C15 LuRh2 (Fd-3m): theory against experiment

Band gap. Calculations give 0.00 eV with r²SCAN+rVV10, 0.00 eV with DFT (PBEsol), 0.00 eV with DFT (PBE), 0.00 eV with r2SCAN meta-GGA and 0.00 eV with DFT-LDA. In the lab it is 0 eV (Laves, a metal, no gap).

Volume. Calculations give 17.67 Å³/atom with BEEF-vdW, 16.94 Å³/atom with HSE06 hybrid DFT, 18.73 Å³/atom with vdW-DF2, 17.4 Å³/atom with DFT (PBE), 16.23 Å³/atom with DFT-LDA, 17.31 Å³/atom with PET-OMat-S (machine-learned potential), 17.04 Å³/atom with PET-MAD (a learned potential that was trained on r²SCAN), at its own relaxed structure and not DFT's, 16.84 Å³/atom with r²SCAN+D4, 17.03 Å³/atom with rev-vdW-DF2, 16.99 Å³/atom with r2SCAN meta-GGA, 16.96 Å³/atom with optB86b-vdW, 16.7 Å³/atom with DFT (PBEsol), 18.17 Å³/atom with BLYP and 16.95 Å³/atom with PBE0. Experiment gives 16.58 Å³/atom (diffraction).

Lattice constant a. Calculations give 7.506 Å with B3LYP, 7.41 Å with PBE0, 7.367 Å with AM05, 7.305 Å with HSE06+D3, 7.373 Å with DFT (PBEsol), 7.533 Å with RPBE, 7.408 Å with HSE06 hybrid DFT, 7.342 Å with HSEsol, 7.415 Å with r2SCAN meta-GGA, 7.304 Å with DFT-LDA, 7.516 Å with revPBE, 7.474 Å with DFT (PBE), 7.421 Å with rev-vdW-DF2 and 7.456 Å with optB88-vdW. In the lab it is 7.412 Å (C15 Cu2Mg type) and 7.422 Å (diffraction).